Q: What does DFT (r2SCAN) give for Zn2Ge3O8 (Cmc21)?
A: The volume is 10.1 Å³/atom.
In the lab, Zn2Ge3O8 (P4332) shows a volume of 10.65 Å³/atom (diffraction).

Q: What does DFT (r2SCAN) give for CrO6W2 (P42/mnm, No. 136)?
A: The volume is 10.6 Å³/atom.

Q: What does DFT (r2SCAN) give for CoGeNTh (P4/nmm, No. 129)?
A: The volume is 17.4 Å³/atom.

Q: What does DFT (PBEsol) give for AsZr (R3m, No. 160)?
A: The volume is 19.9 Å³/atom.
Measurements on AsZr (P63/mmc) find a volume of 20.16 Å³/atom (diffraction).

Q: What does DFT (PBEsol) give for CeMo6Se6S2 (R-3)?
A: The volume is 19.3 Å³/atom.

Q: What does r2SCAN+D4 give for BiSe (P-3m1, No. 164)?
A: The volume is 30.1 Å³/atom.
In the lab, BiSe (Fm-3m) shows a volume of 26.87 Å³/atom (diffraction).

Q: What does r2SCAN+U give for CoGeO6Te (P42nm, No. 102)?
A: The volume is 10.4 Å³/atom.

Q: What does r2SCAN+U give for As16Ba7Fe8NiO44 (Pm, No. 6)?
A: The volume is 16.1 Å³/atom.

Q: What does DFT (r2SCAN) give for Ga14N16SiTc (Cm, No. 8)?
A: The volume is 11.4 Å³/atom.

Task: estimate the r2SCAN+rVV10 result for Ba2Cs2O4Sr (P-3m1, No. 164).
Answer: volume 23.3 Å³/atom

Q: What does DFT (r2SCAN) give for NaLaMgTeO6 (P21)?
A: The volume is 12.1 Å³/atom.

Task: estimate the r2SCANh result for AsLiSr (Pnma, No. 62).
Answer: volume 23.2 Å³/atom
Experiment gives it a volume of 23.13 Å³/atom (295 K, diffraction).

Q: What does hybrid DFT (HSE06) give for AgCuTa2O6 (C2/m)?
A: The volume is 14.3 Å³/atom.

Task: estimate the r2SCAN+rVV10 result for Cs2O10S3 (C2/c, No. 15).
Answer: volume 17.3 Å³/atom

Q: What does DFT (r2SCAN) give for MoO8V2 (Cm, No. 8)?
A: The volume is 13.2 Å³/atom.
When MoO8V2 (Cmm2) is measured, the volume is 13.18 Å³/atom (diffraction).

Q: What does r2SCAN+U+rVV10 give for F6NiSr2 (Pbca, No. 61)?
A: The volume is 13.3 Å³/atom.

Q: What does DFT (r2SCAN) give for Sn2Te2Se (R-3m)?
A: The volume is 30.9 Å³/atom.

Q: What does DFT (r2SCAN) give for S6SnTa3 (P63/mcm, No. 193)?
A: The volume is 21.2 Å³/atom.

Task: estimate the r2SCAN+D4 result for Sb2Se2Te (P-3c1, No. 165).
Answer: volume 30.4 Å³/atom
As measured, Sb2Se2Te (R3m) has a volume of 28.79 Å³/atom (diffraction).

Task: estimate the r2SCAN+rVV10 result for Be2CaP2 (P-3m1, No. 164).
Answer: volume 15.9 Å³/atom

Q: What does r2SCANh give for As24BeMg11Si11Sn (P1, No. 1)?
A: The volume is 23.2 Å³/atom.

Task: estimate the r2SCAN+U result for Cu2Ti3O8 (C2/m).
Answer: volume 10.9 Å³/atom

Task: estimate the r2SCAN+rVV10 result for BiLa7O12 (P3m1, No. 156).
Answer: volume 16.2 Å³/atom

Q: What does DFT (LDA) give for Au17B6Pt27Zr (P3m1, No. 156)?
A: The volume is 14.6 Å³/atom.